| Crystal | Symmetry | Case | Theory | Remark | Result | lab value |
|---|---|---|---|---|---|---|
| WGeSi | I4mm | +1.5% biaxial strain in the (001) plane, other dimensions held | SevenNet-l3i5 (machine-learned potential) | - | frequency of the lowest Γ-point optical mode (negative values denote imaginary frequencies) 142.3 1/cm | - |
| 9R metallic lithium | - | under uniaxial strain of +1% in the [0001] direction | MEAM (force field) | without LO-TO splitting | ω_max(Γ) 224 1/cm | - |
| ordered K₀.₅Na₀.₅Cl | P3̄m1 | (0001) in-plane biaxial strain of +1.5% | TASK | - | hole effective mass (harmonic mean over directions) 2.095 m_0 | - |
| Cu₂MgHfSe₄ | P3̄m1 | - | PBE | doubtful: it includes the strain energy of another functional's geometry | E_f -0.55 eV atom⁻¹ | - |
| rhombohedral elemental antimony | - | initial space group R3̄m | PBEsol+D3(BJ) | doubtful | electronic density of states near the Fermi level (within about 0.4 eV) 0.207 states/eV per atom | - |
| NbW₂MoS₈ | Pmm2 | - | SCAN | doubtful: it includes the strain energy of another functional's geometry | E_f -0.93 eV atom⁻¹ | - |
| MgCdHgSe₃ | P3m1 | (112̄0) in-plane biaxial strain of -1.6% | r2SCAN | - | lattice parameter along the a axis 4.279 Å; c-axis length 10.35 Å; ρ_calc 5.721 g/cc; average nearest-neighbor distance ⟨dNN⟩ 2.603 Å; minimum first-shell coordination distance d_min of Cd 2.636 Å; first-shell Cd bond distance (max.) 2.642 Å | - |
| Sr₂BiTaO₆ | Amm2 | at 1.5 GPa | PBEsol | - | volume per atom 16.0 A^3/atom | - |
| ZrSi5C3Ge3 | Pm | - | PET-OMat-S (machine-learned potential) | - | E_f 0.22 eV atom⁻¹ | - |
| SiC | P63/mmc | - | PBE | - | volume per atom 8.5 A^3/atom | SiC (R3m): volume 10.34 Å³/atom (diffraction) |
| CsCl-type nickel monoaluminide | - | (111) in-plane biaxial strain of -1.6% | EAM (force field) | - | frequency of the lowest Γ-point optical mode (negative values denote imaginary frequencies) 317.0 1/cm | - |
| orthorhombic tridymite (silicon(IV) oxide) | C222₁ | +4.5% [010] uniaxial strain, lateral dimensions fixed | revPBE+D3(BJ) | - | electron effective mass 0.95 m_0 | SiO2 (amorphous): electron mass 0.5 m_e (film, tunnelling effective mass, thermally grown thin oxide, Fowler-Nordheim tunnelling) |